Compound, Symmetry, lab value, Theory, Result
L12 ScPt₃, -, a = 3.958 Å (diffraction), vdW-DF3-opt2, length of lattice vector a 3.977 Å
beta-LiAl, -, a = 6.38 Å (δ (B32)), hybrid DFT (HSE06), length of lattice vector a 6.332 Å
orthorhombic K₃SbS₄, -, "a = 10.731, b = 11.279, c = 7.709 Å (powder, 295 K, synchrotron X-ray diffraction, on the paper's own axes)", rev-vdW-DF2, length of lattice vector a 10.620 Å; b lattice parameter 11.239 Å; c-axis length 7.661 Å
CsCl-type NiAl, -, a = 2.882 Å (B2), hybrid DFT (HSE06), length of lattice vector a 2.866 Å
3C-SiC, -, a = 4.359 Å (β (fcc)), HSE06+D3, length of lattice vector a 4.317 Å
Ag1 Ti2, #139, "a = 2.96, c = 11.85 Å (MoSi2 type (C11b), converted to the accepted unit cell)", r2SCAN+rVV10, length of lattice vector a 2.928 Å; c-axis length 11.822 Å
antifluorite K₂O, -, "a = 6.44 Å (fluorite, X-ray diffraction)", PBE0, length of lattice vector a 6.389 Å
Ba3 O13 V4, #15, "a = 16.107, b = 8.949, c = 10.171 Å (powder XRD, on the paper's own axes)", r2SCANh, length of lattice vector a 15.932 Å; b lattice parameter 8.873 Å; c-axis length 10.227 Å; angle between the a and c axes 111.64 °